vdW-DF-cx predicts that Ni (Fm-3m) (-1.5% axial strain in the [111] direction) has a magnetic moment of 0.61 μ_B/atom. In experiments on unstrained Ni (Fm-3m), the saturation moment per atom is 0.606 μB (extrapolated to 0 K).
DFT-HSE06 gives Pb2Si2CGe3 (Cmm2) (remark: doubtful: it includes the strain energy of another functional's geometry) a ΔE_f of 0.51 eV atom⁻¹.
CHGNet 0.3.0 (machine-learned potential) predicts that tetragonal BaTiO3 (P4mm) (+1.2% axial strain in the [110] direction) has a volume of 13.5 Å3/atom. Measurements on unstrained BaTiO3 (P4mm) find a volume of 12.86 Å³/atom (diffraction).
SOGGA11-X predicts that stannite Cu2CdSiTe4 (I-42m) (-4.5% biaxial strain in the (100) plane, other dimensions held) has a calculated E_gap of 3.10 eV.
DFT-PBEsol gives intermetallic Pd2Cu2Sn (C2/m) a minimum optical phonon frequency ω_min at the Γ point (imaginary modes negative) of 99.45 cm^-1, a reflectivity R(λ = 589 nm) of 58.28 %, a n(589 nm) of 1.742, an imaginary refractive index (589 nm) of 3.031, a n(193 nm) of 1.571 and an imaginary refractive index (193 nm) of 1.778.
DFT-PBEsol predicts that the barium nickel oxide Ba3Ni2O6 (I4/mmm) (-0.8% biaxial strain parallel to (100)) has a volume of 14.5 Å3/atom.
DFT-PBEsol gives Li2CdSiS2Te2 (C2) (remark: without LO-TO splitting) a maximum zone-center phonon frequency (no LO-TO splitting) of 508 cm^-1.
EV93 gives Zn3InFeO6 (R3m) a density of states within about 0.4 eV of the Fermi energy of 0.278 states/eV per atom, an electron spin polarization in an energy window around E_F of -57.64 % and a largest on-site spin moment of 2.531 μ_B.
rev-vdW-DF2 predicts that CaIn2Sb (P4/mmm) (remark: doubtful) has a Fermi velocity averaged over the Fermi surface of 7.376 10⁵ m/s.
PET-OMat-S (machine-learned potential) gives the calcium magnesium antimonide CaMgSb (I4/mmm) a G_VRH of 28.67 GPa, a VRH Young's modulus of 70.05 GPa, a C11 of 77.53 GPa, a C12 of 35.74 GPa, a C13 of 15.97 GPa and a C33 of 87.75 GPa.
DFT-PBEsol predicts that Cu6Si (R-3m) has a volume of 11.5 Å3/atom.
DFT-r2SCAN predicts that Zn2P2O7 (P2_1/c) has a D_calc of 4.258 g/cm3, a mean distance to the closest neighbouring atom of 1.604 angstrom, a cell length a of 4.531 angstrom, a b lattice parameter of 9.753 angstrom, a cell length c of 5.441 angstrom and a β angle of the conventional unit cell of 98.77 degrees. When Zn2P2O7 (α, C2/c) is measured, the density is 4.1 g/cm³ (directly measured density).
DFT-PBEsol gives the copper indium fluoride Cu5InF8 (C2/m) (remark: doubtful: it relaxed to a cell whose proportions differ from the given one's by over 8%) an electron effective mass of 1.92 m₀.
RPA@r2SCAN predicts that the cobalt boride Co2B3 (P6_3/mmc) has a ΔE_f of 0.01 eV atom⁻¹.
DFT (LDA) gives Ir2Ga2Sn (P-3m1) a ΔE_f of -0.26 eV atom⁻¹.
DFT-PBEsol gives the tin zinc telluride Sn3Zn2Te5 (R-3m) a volume of 27.4 Å3/atom.
MS0 predicts that Ti2Sb (Pnma) has a ΔE_f of -0.54 eV atom⁻¹.
DFT-PBEsol gives CsKReBr6 (F-43m) (remark: not the ground state) a volume of 32.1 Å3/atom.
MACE-MPA-0+D3(BJ) (machine-learned potential) gives the copper aluminum gallium oxide Cu2AlGaO4 (R-3m) (remark: without LO-TO splitting) a maximum zone-center phonon frequency (no LO-TO splitting) of 747 cm^-1.
DFT-PBEsol gives intermetallic RhCo2Ni8 (C2/m) (-2.4% biaxial strain parallel to (010)) a calculated E_gap of 0.00 eV.
DFT-HSE06 gives ScAsO3 (R3m) a bulk modulus B of 93 GPa.
HLE17 predicts that C6H15Cl3CuN2O (Pna2_1) (P = 1.5 GPa) has a magnetic moment of 0.04 μ_B/atom.
DFT-HSE06 gives the iron zinc gallium nitride Fe4ZnGaN2 (P-6m2) (remark: doubtful: the cell isn't fully relaxed) a density of states within about 0.2 eV of the Fermi energy of 0.257 states/eV per atom, an electron spin polarization in an energy window around E_F of -1.06 % and a largest on-site spin moment of 3.465 μ_B.
DFT (LDA) predicts that rhombohedral double perovskite Ba2BiTaO6 (+3.6% [1-100]/[0001] shear strain) (remark: doubtful) has a hole effective mass m_h* harmonically averaged over directions of 0.418 m₀.
MACE-MPA-0 (machine-learned potential) gives intermetallic Au2AgSn (P4/mmm) (remark: without LO-TO splitting) a maximum zone-center phonon frequency (no LO-TO splitting) of 141 cm^-1.
DFT-HSE06 predicts that LaLi2Au3 (P4/mmm) (remark: doubtful: it includes the strain energy of another functional's geometry) has a ΔE_f of -0.56 eV atom⁻¹.
RS-DDH gives LaInO3 (Pm-3m) a calculated E_gap of 3.47 eV.
PET-OMat-S (machine-learned potential) gives the copper zinc germanide Cu4ZnGe (P-1) a ΔE_f of -0.01 eV atom⁻¹.
DFT-PBEsol predicts that the niobium silver germanide NbAgGe2 (P4/nmm) (remark: without LO-TO splitting) has a maximum zone-center phonon frequency (no LO-TO splitting) of 248 cm^-1.
HSE12s gives the platinum vanadium sulfide PtV2S6 (C2/m) (P = 1.5 GPa) a calculated E_gap of 0.00 eV.
DFT-r2SCAN gives the niobium cobalt platinum silicide Nb4Co3PtSi8 (I-42m) a ΔE_f of -0.51 eV atom⁻¹.
DFT-HSE06 predicts that NbP2 (C2/m) (+1% biaxial strain in the (001) plane) (remark: doubtful: the cell isn't fully relaxed) has a volume of 15.9 Å3/atom.